First-principles data

[EAM (force field)] bcc sodium, [110]–[001] shear strain: +2.25%: energy relative to the unstrained cell = 0.347 meV/atom, shear stress = 0.126 GPa
[r2SCAN] alpha-tantalum hemicarbide: resistivity from phonons at 300 K (in the basal plane) = 15.40 μΩ cm, resistivity from phonons at 300 K (along c) = 12.15 μΩ cm, electron-phonon coupling constant λ = 0.197, electrons' mean free path at 300 K = 17.57 nm; vs experimental value: resistivity 49 μΩ cm (293 K)
[PBE] rocksalt zirconium mononitride, under biaxial strain of -2.25% in the (001) plane, other dimensions fixed: density of states within about 0.2 eV of the Fermi level = 0.321 states/eV per atom, mean Fermi velocity = 10.35 10⁵ m/s, Drude plasma energy (mean over directions) = 9.041 eV, Drude plasma energy (in the basal plane) = 9.119 eV, Drude plasma energy (along c) = 8.883 eV, resistivity times mean free path, ρλ (mean over directions) = 6.464 10⁻¹⁶ Ω m²; vs experimental value: ZrN (Fm-3m): plasma energy 8.08 eV (film, Drude-Lorentz fit to a published dielectric function)
[PBEsol] L12-ordered CuAu3, at the lattice parameters of LiAu3: Poisson's ratio (Hill average) = 0.403, longitudinal speed of sound in a polycrystal = 3.518 km/s, transverse speed of sound in a polycrystal = 1.418 km/s, elastic Debye temperature = 190.6 K
[PBEsol] AlBAs2 (space group P-4m2, #115) (remark: doubtful): mean lattice thermal conductivity at 300 K = 73.43 W/(m K), lattice thermal conductivity across the c axis at 300 K = 79.53 W/(m K), mean lattice thermal conductivity at 300 K with a single isotope of each element = 74.49 W/(m K)
[PBEsol] HfCo2Si2 (space group I4/mmm, #139): elastic Debye temperature = 502.2 K
[LDA] NbAsP (space group Cm) (remark: doubtful: it includes the strain energy of another functional's geometry): energy of mixing from NbAs2 and NbP2 in the C2/m structure = 16.07 meV/atom
[PBE] aurous sulfide (space group Pn-3m, #224), at 2 gigapascals: volume = 25.0 Å³/atom; vs experimental value: Au2S (Pn-3m) at ambient pressure: volume 21.09 Å³/atom (diffraction)
[PBEsol] NaTl-type LiGa, ε_biax = -3% in the (001) plane (remark: doubtful): mean distance to the nearest neighbour = 2.641 Å, shortest distance from Ga to its first shell of neighbours = 2.641 Å, longest distance from Ga to its first shell of neighbours = 2.641 Å
[PBEsol] Ti2O3 (space group P-3m1): elastic constant C33 = 24.12 GPa, elastic constant C44 = 15.10 GPa, Poisson's ratio (Hill average) = 0.245, longitudinal speed of sound in a polycrystal = 5.021 km/s, transverse speed of sound in a polycrystal = 2.917 km/s, elastic Debye temperature = 434.6 K; vs experimental value: Ti2O3 (phase not stated): Debye temperature 672 K (3 to 15 K, calorimetric, low-temperature heat capacity); Ti2O3 (α-Al2O3 type, R-3c): Poisson's ratio 0.303 (300 K, Hill average of single-crystal constants, ultrasonic pulse), longitudinal speed of sound 8.523 km/s (300 K, Hill average of single-crystal constants, ultrasonic pulse), transverse speed of sound 4.529 km/s (300 K, Hill average of single-crystal constants, ultrasonic pulse)
[LDA] TaHfC2 (space group P4/mmm, #123): density of states within about 0.2 eV of the Fermi level = 0.267 states/eV per atom, mean Fermi velocity = 7.871 10⁵ m/s, shear modulus (Hill average) = 230.1 GPa, Young's modulus (Hill average) = 554.8 GPa, elastic constant C11 = 600.1 GPa, elastic constant C12 = 215.3 GPa; vs experimental value: TaHfC2 (alloy, Fm-3m): Young's modulus 549 GPa (95.7% dense)
[non-SCC DFTB (tight binding)] c-boron nitride, ε_biax = +2% in the (001) plane: volume = 6.6 Å³/atom; vs experimental value: unstrained BN (F-43m): volume 5.91 Å³/atom (diffraction)